Calculated properties

## barium calcium oxide (BaCa3O4) (space group Cmmm), pressure: 6 GPa
SevenNet-0 (machine-learned potential) results
V/N: 15.2 Å3/atom

## Ti3TaC2N2 (space group R-3m)
GFN1-xTB (tight binding) results
V/N: 9.1 Å3/atom

## B8N2AsP3Sb2 (space group C2)
DFT (r2SCAN) results
V/N: 11.4 Å3/atom

## Al5PAs3Sb (space group Imm2), Imm2-ordered, unlike-pair fraction 40%
MACE-MPA-0 (machine-learned potential) results
V/N: 23.9 Å3/atom

## InAl3P2As2 (space group Cmm2)
PET-MAD-S 1.6 (machine-learned potential) results
V/N: 22.9 Å3/atom

## Mn16GaGe (space group C2/m)
DFT (r2SCAN) results
V/N: 10.8 Å3/atom

## iron nickel boride (FeNi7B4) (space group Cmm2)
PET-OMat-S (machine-learned potential) results
V/N: 8.8 Å3/atom

## Si4Ge3Sn (space group Pmm2)
GFN1-xTB (tight binding) results
V/N: 24.0 Å3/atom

## CoAl2SO8 (space group Cmmm)
DFT (PBEsol) results
V/N: 8.5 Å3/atom

## Cs2LiNF6 (space group Fm-3m)
hybrid DFT (HSE06) results
V/N: 15.3 Å3/atom

## SOCl2 (space group P21/c), at 4 GPa
HSE06+D3 results
V/N: 19.4 Å3/atom

## Sr4AgAu2Bi intermetallic (space group R-3m)
hybrid DFT (HSE06) results
V/N: 31.8 Å3/atom

## Cs2Li2NiPdSe4 (space group Pmm2)
DFT (r2SCAN) results
V/N: 29.8 Å3/atom

## Be2Br3I (space group Cm)
r2SCAN+D3(BJ) results
V/N: 29.0 Å3/atom

## NaSrSnBiO6 (space group F-43m)
MS0 results
V/N: 13.9 Å3/atom

## cubic perovskite barium metatitanate, pressure: 12 GPa
DFT (LDA) results
V/N: 11.6 Å3/atom
experimental value: BaTiO3 (Pm-3m) at ambient pressure: volume = 12.86 Å³/atom (diffraction)

## Ti3Ir2PdGaAl2 (space group Amm2)
DFT (LDA) results
V/N: 14.7 Å3/atom

## manganese copper tin sulfide (Mn2CuSnS4) (space group I-42m)
MACE-MPA-0 (machine-learned potential) results
V/N: 22.2 Å3/atom

## La4Sc4Ge4CN (space group Cmmm), +1.6% uniaxial strain along [100]
DFT (PBEsol) results
V/N: 22.1 Å3/atom

## MgZnSe2 (space group P-6m2), +2% uniaxial strain along [0001]
PET-MAD-S 1.6+D3(BJ) (machine-learned potential) results
V/N: 23.2 Å3/atom

## Hf2Cu2PbSiAs2 (space group P-4m2)
PET-OMat-S (machine-learned potential) results
V/N: 17.6 Å3/atom

## iron indium germanide (Fe6InGe) (space group P4/mmm)
MACE-MPA-0 (machine-learned potential) results
V/N: 13.1 Å3/atom

## MnCo (space group Pm-3m)
MACE-MPA-0 (machine-learned potential) results
V/N: 11.9 Å3/atom

## Ba2PVN4 (space group P4mm)
DFT (r2SCAN) results
V/N: 15.1 Å3/atom